{"formula": "Al1 As3 Ga2", "sg": "Imm2", "case": "under uniaxial strain of +2% in the [010] direction", "xc": "GFN1-xTB (tight binding)", "remark": "without LO-TO splitting", "highest-frequency Γ mode without LO–TO splitting [1/cm]": 317}
{"formula": "YNbO4", "sg": "I-4m2", "xc": "MACE-MPA-0 (machine-learned potential)", "remark": "without LO-TO splitting", "highest-frequency Γ mode without LO–TO splitting [1/cm]": 635, "measured": "YNbO4 (M fergusonite (monoclinic), C2/c): highest zone-centre phonon 815 cm⁻¹ (powder, Raman-active modes only, Raman spectroscopy)"}
{"formula": "Au1 Pt1", "sg": "P-6m2", "case": "ε_biax = +2.25% in the (0001) plane", "xc": "PBE", "remark": "without LO-TO splitting", "highest-frequency Γ mode without LO–TO splitting [1/cm]": 156}
{"formula": "zinc-blende InP", "sg": "F-43m", "case": "under uniaxial strain of +2% in the [111] direction", "xc": "PET-MAD-S 1.6+D3(BJ) (machine-learned potential)", "remark": "without LO-TO splitting", "highest-frequency Γ mode without LO–TO splitting [1/cm]": 295, "measured": "unstrained InP (zincblende, F-43m): highest zone-centre phonon 308.2 cm⁻¹ (4.2 K, quoted from earlier work)"}
{"formula": "Mn5Co4Pt", "sg": "P4/mmm", "xc": "PET-OMat-S (machine-learned potential)", "remark": "without LO-TO splitting", "highest-frequency Γ mode without LO–TO splitting [1/cm]": 302}
{"formula": "Nb2 O9 Sr3 Zr1", "sg": "P-3m1", "xc": "SevenNet-l3i5 (machine-learned potential)", "remark": "without LO-TO splitting", "highest-frequency Γ mode without LO–TO splitting [1/cm]": 729}
{"formula": "Al3 Co1", "sg": "Pm-3m", "case": "under uniaxial strain of -1.5% in the [111] direction", "xc": "CHGNet 0.3.0 (machine-learned potential)", "remark": "without LO-TO splitting", "highest-frequency Γ mode without LO–TO splitting [1/cm]": 351}
{"formula": "SnGe4SSe4", "sg": "C2/m", "xc": "rev-vdW-DF2", "remark": "without LO-TO splitting", "highest-frequency Γ mode without LO–TO splitting [1/cm]": 177}
{"formula": "NaAlGe", "sg": "F-43m", "xc": "LDA", "remark": "without LO-TO splitting", "highest-frequency Γ mode without LO–TO splitting [1/cm]": 274}
{"formula": "PtS2", "sg": "P-3m1", "case": "+2% biaxial strain in the (0001) plane, other dimensions held", "xc": "rVV10", "remark": "without LO-TO splitting", "highest-frequency Γ mode without LO–TO splitting [1/cm]": 304, "measured": "PtS2 (P-3m1): highest zone-centre phonon 343 cm⁻¹ (film, Raman)"}
{"formula": "antifluorite Li2Se", "sg": "Fm-3m", "xc": "PBEsol", "remark": "without LO-TO splitting", "highest-frequency Γ mode without LO–TO splitting [1/cm]": 352}
{"formula": "Br1 F2 Na1", "sg": "R-3m", "xc": "PBEsol", "remark": "without LO-TO splitting", "highest-frequency Γ mode without LO–TO splitting [1/cm]": 486}